WMoC in #29 (-0.8% uniaxial strain along [001]) was studied in PBEsol, where its computed band gap equals 0.00 eV.

LiNi₂As₂ in #139 was studied in PET-OMat-S (machine-learned potential), where its shear modulus (Hill average) equals 18.15 GPa, its Young's modulus (Hill average) equals 50.58 GPa, its elastic constant C11 equals 125.7 GPa, its elastic constant C12 equals 38.22 GPa, its elastic constant C13 equals 65.45 GPa and its elastic constant C33 equals 130.1 GPa.

nickelous oxide in #139 (spins up-up-down) was studied in MS-PBEl (remark: doubtful), where its energy relative to the parallel start equals -135.6 meV per Ni atom.

SrPd4O8 in R-3m (+3% biaxial strain in the (0001) plane) was studied in PBEsol+DMFT, where its largest lasting moment of a d shell in the paramagnet equals 1.461 μB and its largest instantaneous moment of a d shell equals 1.606 μB.

Within HSE06, pyrite-type GeN₂ (-1% uniaxial strain along [111]) is found to have an onset of strong absorption (10 per μm) of 5.213 eV, a reflectance at 589 nm of 17.04 %, a refractive index at 589 nm of 2.406, an extinction coefficient at 589 nm of 0.000, a refractive index at 193 nm of 3.029 and an extinction coefficient at 193 nm of 0.372.

Within HSE06, Sn₂TiSe₃Te₃ in #156 is found to have a density of states within about 0.2 eV of the Fermi level of 0.126 states/eV per atom.

Within r2SCAN, SrZn2Au2Al2 in R-3m is found to have a density of states within about 0.2 eV of the Fermi level of 0.399 states/eV per atom, a shear modulus (Hill average) of 16.36 GPa, a Young's modulus (Hill average) of 45.61 GPa, an elastic constant C11 of 128.6 GPa, an elastic constant C12 of 72.40 GPa and an elastic constant C13 of 48.27 GPa.

neon in #225 was studied in HSE06+BSE (remark: doubtful: the result may owe much to the strain of another method's geometry), where its binding energy of the lowest direct exciton equals 3.925 eV and its refractive index at 589 nm with excitons equals 1.163. In the lab, Ne (Fm-3m) shows an exciton binding of 4.22 eV (by optical transmission, on a film).

Y₃CoO in #127 was studied in LAK, where its density of states within about 0.2 eV of the Fermi level equals 0.651 states/eV per atom.

BaPtBiO₆ in #162 was studied in SevenNet-l3i5 (machine-learned potential), where its transverse speed of sound in a polycrystal equals 2.117 km/s and its elastic Debye temperature equals 275.1 K.

YAuOS in #67 (+2% biaxial strain in the (001) plane) was studied in HSE06 (remark: doubtful), where its mean electron mass equals 0.64 electron masses.

Within PBEsol, KNbS₃ in #38 is found to have a volume of 23.0 Å³ per atom.

Within HSE06, Co₆Fe₃Al₂In in #71 (-1.5% uniaxial strain along [100]) is found to have a density of states within about 0.4 eV of the Fermi level of 0.313 states/eV per atom, a spin polarisation near the Fermi level of -22.28 % and a largest spin moment on one atom of 3.208 μB.

Within PBEsol, CsRb₂CdF₅ in #71 (-2.25% biaxial strain in the (100) plane, other dimensions held) (remark: doubtful) is found to have a hole mass (harmonic mean over directions) of 1.892 m_e.

SnGe₂STe₂ in #164 (at 3 GPa) was studied in LDA, where its density of states within about 0.2 eV of the Fermi level equals 0.032 states/eV per atom.

Within PBEsol, Ba2Y2S5 in Ima2 is found to have a hole mass (harmonic mean over directions) of 0.520 m_e.

Within MACE-MPA-0 (machine-learned potential), NaPbCoH6 in F-43m (remark: without LO-TO splitting) is found to have a top optical phonon of 1763 cm⁻¹.

Within r2SCAN, TiNbMo₃Al₃ in #25 is found to have a longest distance from Mo to its first shell of neighbours of 3.382 Å.

Within r2SCAN+SOC, GaAlP₂ in #156 is found to have a hole mass (harmonic mean over directions) of 0.396 m_e.

Li₂ThAs₂ in #164 was studied in HSE06, where its computed band gap equals 1.45 eV.

Within PET-OMat-S (machine-learned potential), Nb2MnCu9 in P4/mmm (remark: not the ground state) is found to have an elastic constant C44 of 50.28 GPa and a Poisson's ratio (Hill average) of 0.427.

Within r2SCAN, BaMg2Cu3 in P4/mmm is found to have a density of 5.371 g/cm³, a mean distance to the nearest neighbour of 2.785 Å, a lattice constant a of 3.377 Å, a lattice constant c of 10.21 Å and a mean distance from the Cu site to its first shell of neighbours of 2.724 Å.

Mg₂CuAlS₄ in #121 was studied in MACE-MPA-0 (machine-learned potential), where its bulk modulus equals 63 GPa.

Within r2SCAN, Rb2GeBr4 in I4/mmm is found to have a lowest optical phonon at the zone centre (negative if imaginary) of -87.00 cm⁻¹.

C₁₀H₉N₃ in #2 was studied in HSE06+D3, where its volume equals 10.0 Å³ per atom. As measured, it has a volume of 10.40 Å³/atom (200 K, diffraction).

Within PBEsol, Ag₄Hg₂Si₂SeSTe₆ in #1 is found to have a volume of 28.6 Å³ per atom.

Within r2SCAN, LuAlB₂O₆ in #148 is found to have a volume of 9.5 Å³ per atom.

CdB₂C₈N₈ in #164 was studied in r2SCAN+D3(BJ), where its volume equals 16.1 Å³ per atom.

Within r2SCAN, In₂NAs in #160 is found to have a density of states within about 0.2 eV of the Fermi level of 0.160 states/eV per atom.

Mg₂RuH₆ in #225 (at 12 GPa) was studied in MS2, where its mean electron mass equals 0.75 electron masses.

C14H22Cl2Cu2N4O2 in P-1 (at 4 GPa) was studied in LDA, where its computed smallest direct gap equals 0.853 eV.

Within PBEsol, NaCu2LaAs2 in P-3m1 (on the lattice of NaCu2LaP2) is found to have a computed band gap of 0.00 eV.